DFT results

Task: estimate the PBEsol result for ordered Si₀.₅Ge₀.₅ (P3m1) (+2% [0001] uniaxial strain).
Answer: lattice constant a 3.919 Å, lattice constant c 9.810 Å, density 3.845 g/cm³, mean distance to the nearest neighbour 2.405 Å, shortest distance from Si to its first shell of neighbours 2.382 Å and longest distance from Si to its first shell of neighbours 2.436 Å

Task: estimate the PBE result for Ca₃Co₄Cd₈ (I4/mmm).
Answer: lattice constant a 9.487 Å and lattice constant c 13.47 Å

Task: estimate the LDA result for Pt₂NiAg₂Cu₇ (Pmm2) (biaxially strained by +1% in the (001) plane).
Answer: lattice constant a 3.683 Å, lattice constant b 3.722 Å, lattice constant c 10.90 Å, density 12.33 g/cm³, mean distance to the nearest neighbour 2.554 Å and shortest distance from Pt to its first shell of neighbours 2.540 Å

Q: What does PBEsol give for ScInGa₂O₆ (P3m1)?
A: The lattice constant a is 3.315 Å, the lattice constant c is 12.16 Å, the density is 5.673 g/cm³, the mean distance to the nearest neighbour is 2.015 Å, the shortest distance from Sc to its first shell of neighbours is 1.914 Å and the longest distance from Sc to its first shell of neighbours is 2.132 Å.

Task: estimate the PBE result for ordered W₀.₅Mo₀.₅N (P3m1) (ordered, space group P3m1, 12% unlike pairs).
Answer: lattice constant a 2.859 Å, lattice constant c 11.51 Å, density 12.55 g/cm³ and mean distance to the nearest neighbour 2.163 Å

Q: What does PBE give for ordered Cd₀.₅Zn₀.₅Te (R3m) (biaxially strained by -2% in the (0001) plane)?
A: The lattice constant a is 4.426 Å, the lattice constant c is 22.57 Å, the density is 5.632 g/cm³, the mean distance to the nearest neighbour is 2.709 Å, the shortest distance from Zn to its first shell of neighbours is 2.669 Å and the longest distance from Zn to its first shell of neighbours is 2.697 Å.

Q: What does PBE+D3(BJ) give for MoVS₂Te₂ (P3m1)?
A: The lattice constant a is 3.329 Å, the lattice constant c is 12.75 Å, the density is 6.325 g/cm³, the mean distance to the nearest neighbour is 2.484 Å, the shortest distance from S to its first shell of neighbours is 2.331 Å and the longest distance from S to its first shell of neighbours is 2.418 Å.

Q: What does PBEsol give for Sc₂AlN₃ (P3̄m1) (+2% [112̄0] uniaxial strain)?
A: The lattice constant a is 3.081 Å, the lattice constant c is 14.93 Å, the density is 4.246 g/cm³, the mean distance to the nearest neighbour is 2.134 Å, the shortest distance from N to its first shell of neighbours is 2.071 Å and the longest distance from N to its first shell of neighbours is 2.225 Å.

Task: estimate the PBEsol result for zinc sulphide (P6₃mc).
Answer: lattice constant a 3.788 Å, lattice constant c 49.52 Å, density 4.206 g/cm³, mean distance to the nearest neighbour 2.320 Å, shortest distance from S to its first shell of neighbours 2.319 Å and longest distance from S to its first shell of neighbours 2.325 Å
In experiments on ZnS (P63mc), a = 3.82, c = 50.08 Å (16-layer polytype, diffraction). In experiments on ZnS (phase not stated), the density is 4.09 g/cm³ (300 K).

Task: estimate the PBE+U result for Gd₂RhCuZn₂ (Pnma).
Answer: lattice constant a 7.239 Å, lattice constant b 4.000 Å and lattice constant c 16.17 Å

Q: What does PBEsol give for CaTiB₄C₄ (P4/m) (biaxially strained by -3% in the (001) plane)?
A: The lattice constant a is 5.123 Å, the lattice constant c is 3.266 Å, the density is 3.471 g/cm³, the mean distance to the nearest neighbour is 1.670 Å, the shortest distance from C to its first shell of neighbours is 1.458 Å and the longest distance from C to its first shell of neighbours is 1.570 Å.

Task: estimate the PBE result for Pb₂TiNbO₆ (P4/mmm).
Answer: lattice constant a 5.688 Å, lattice constant c 4.043 Å, density 8.265 g/cm³, mean distance to the nearest neighbour 2.178 Å, shortest distance from Pb to its first shell of neighbours 2.844 Å and longest distance from Pb to its first shell of neighbours 2.852 Å

Task: estimate the PBE result for TiS (P63/mmc) (+1% uniaxial strain along [0001]).
Answer: lattice constant a 3.248 Å, lattice constant c 6.529 Å, density 4.451 g/cm³, mean distance to the nearest neighbour 2.486 Å, shortest distance from Ti to its first shell of neighbours 2.486 Å and longest distance from Ti to its first shell of neighbours 2.486 Å
In experiments on unstrained TiS (hP4, P63/mmc), a = 3.3 Å. In experiments on unstrained TiS (hexagonal, P63/mmc), the density is 4.46 g/cm³ (theoretical density).

Q: What does r²SCAN give for Na₄MnN₂S (P4/mmm) (at 6 GPa)?
A: The lattice constant a is 3.658 Å, the lattice constant c is 8.297 Å, the density is 3.096 g/cm³, the mean distance to the nearest neighbour is 2.211 Å, the shortest distance from Na to its first shell of neighbours is 2.342 Å and the change in volume is -7.939 %.

Q: What does PBE+U give for TlV₃O₈ (P2₁/m)?
A: The lattice constant a is 5.170 Å, the lattice constant b is 8.780 Å, the lattice constant c is 8.224 Å and the β of the conventional cell is 101.8 °.
In the lab, it shows a = 4.993, c = 7.78 Å (diffraction, on the paper's own axes).

Task: estimate the rev-vdW-DF2 result for CdGeSb2Te5 (P3m1) (+1% biaxial strain in the (0001) plane).
Answer: lattice constant a 4.363 Å, lattice constant c 16.69 Å, density 6.435 g/cm³, mean distance to the nearest neighbour 3.026 Å, shortest distance from Cd to its first shell of neighbours 3.037 Å and longest distance from Cd to its first shell of neighbours 3.047 Å

Task: estimate the PBE result for InCuGa2O4 (P-6m2).
Answer: lattice constant a 3.027 Å, lattice constant c 12.39 Å, density 6.448 g/cm³ and mean distance to the nearest neighbour 1.998 Å

Q: What does PBE+D3(BJ) give for ordered Hf₀.₇₅Ti₀.₂₅S₂ (P2/m)?
A: The lattice constant a is 6.138 Å, the lattice constant b is 3.549 Å, the lattice constant c is 11.40 Å, the density is 5.617 g/cm³, the mean distance to the nearest neighbour is 2.492 Å and the β of the conventional cell is 90.03 °.

Task: estimate the PBE result for Na₂In₂GeS₆ (Cc) (+0.75% [100] uniaxial strain).
Answer: lattice constant a 12.35 Å, lattice constant b 8.010 Å, lattice constant c 12.53 Å, density 3.056 g/cm³, mean distance to the nearest neighbour 2.431 Å and shortest distance from Na to its first shell of neighbours 2.793 Å
Experiment gives Na2In2GeS6 (Cc) a = 12.165, b = 7.821, c = 12.236 Å (single crystal, 293 K, single-crystal X-ray diffraction, on the paper's own axes). Experiment gives unstrained Na2In2GeS6 (monoclinic, Cc) a density of 3.256 g/cm³ (from X-ray cell).

Task: estimate the PBEsol result for Si₂CGe (P3m1).
Answer: lattice constant a 3.438 Å, lattice constant c 11.84 Å, density 3.860 g/cm³ and mean distance to the nearest neighbour 2.062 Å

Q: What does r²SCAN give for Ga6AlSb7 (Imm2)?
A: The lattice constant a is 4.347 Å, the lattice constant b is 30.40 Å, the lattice constant c is 6.134 Å, the density is 5.316 g/cm³, the mean distance to the nearest neighbour is 2.657 Å and the shortest distance from Sb to its first shell of neighbours is 2.654 Å.

Task: estimate the PBE result for wurtzite indium arsenide (P6₃mc).
Answer: lattice constant a 4.360 Å, lattice constant c 7.163 Å, density 5.343 g/cm³ and mean distance to the nearest neighbour 2.673 Å
Experimentally, it has a = 4.274 Å (wurtzite). Experimentally, InAs (F-43m) has a density of 5.7 g/cm³.

Task: estimate the PBE result for TmNiAs (P63/mmc).
Answer: lattice constant a 4.037 Å and lattice constant c 15.03 Å

Q: What does PBEsol give for TlGaBi₂ (P4/mmm)?
A: The lattice constant a is 4.712 Å, the lattice constant c is 4.981 Å, the density is 10.39 g/cm³, the mean distance to the nearest neighbour is 3.332 Å, the shortest distance from Tl to its first shell of neighbours is 3.332 Å and the longest distance from Tl to its first shell of neighbours is 3.428 Å.

Q: What does PBEsol give for IrAgCd4Al2 (R3m) (at 5 GPa)?
A: The lattice constant a is 4.329 Å, the lattice constant c is 26.90 Å, the density is 9.173 g/cm³, the mean distance to the nearest neighbour is 2.649 Å, the shortest distance from Ag to its first shell of neighbours is 2.778 Å and the longest distance from Ag to its first shell of neighbours is 2.915 Å.

Task: estimate the r²SCAN result for PdPtSn₈ (C222) (+1.5% [100] uniaxial strain).
Answer: lattice constant a 6.570 Å, lattice constant b 11.56 Å, lattice constant c 6.383 Å, density 8.571 g/cm³, mean distance to the nearest neighbour 2.808 Å and shortest distance from Pd to its first shell of neighbours 2.808 Å

Task: estimate the PBEsol result for Ba₂ZrSnO₆ (P4/mmm).
Answer: lattice constant a 4.175 Å, lattice constant c 8.278 Å, density 6.683 g/cm³, mean distance to the nearest neighbour 2.243 Å, shortest distance from Sn to its first shell of neighbours 2.051 Å and longest distance from Sn to its first shell of neighbours 2.087 Å

Task: estimate the PBEsol result for ordered LiCl₀.₈Br₀.₂ (I4/mmm) (at 12 GPa).
Answer: lattice constant a 3.380 Å, lattice constant c 23.84 Å, density 3.127 g/cm³, mean distance to the nearest neighbour 2.342 Å, shortest distance from Li to its first shell of neighbours 2.317 Å and longest distance from Li to its first shell of neighbours 2.478 Å

Q: What does PBE+U give for Cs₄CaMn₃F₁₂ (R3̄m)?
A: The lattice constant a is 6.443 Å and the lattice constant c is 31.65 Å.

Task: estimate the r²SCAN+rVV10 result for Ga₃B₃N₅As (P3m1).
Answer: lattice constant a 2.807 Å, lattice constant c 17.67 Å, density 5.325 g/cm³, mean distance to the nearest neighbour 1.719 Å, shortest distance from As to its first shell of neighbours 2.441 Å and longest distance from As to its first shell of neighbours 2.441 Å

Q: What does PBEsol give for wurtzite magnesium telluride (+1% [11̄00] uniaxial strain)?
A: The lattice constant a is 4.591 Å, the lattice constant c is 7.395 Å, the density is 3.765 g/cm³, the mean distance to the nearest neighbour is 2.790 Å, the shortest distance from Mg to its first shell of neighbours is 2.790 Å and the longest distance from Mg to its first shell of neighbours is 2.795 Å.
In experiments on unstrained MgTe (wurtzite, P63mc), a = 4.529, c = 7.345 Å and the density is 3.85 g/cm³.

Task: estimate the PBEsol result for TiMo₃Ge₈ (Pm) (-2% [100] uniaxial strain).
Answer: lattice constant a 6.243 Å, lattice constant b 3.441 Å, lattice constant c 8.673 Å, density 8.171 g/cm³, mean distance to the nearest neighbour 2.579 Å and shortest distance from Mo to its first shell of neighbours 2.553 Å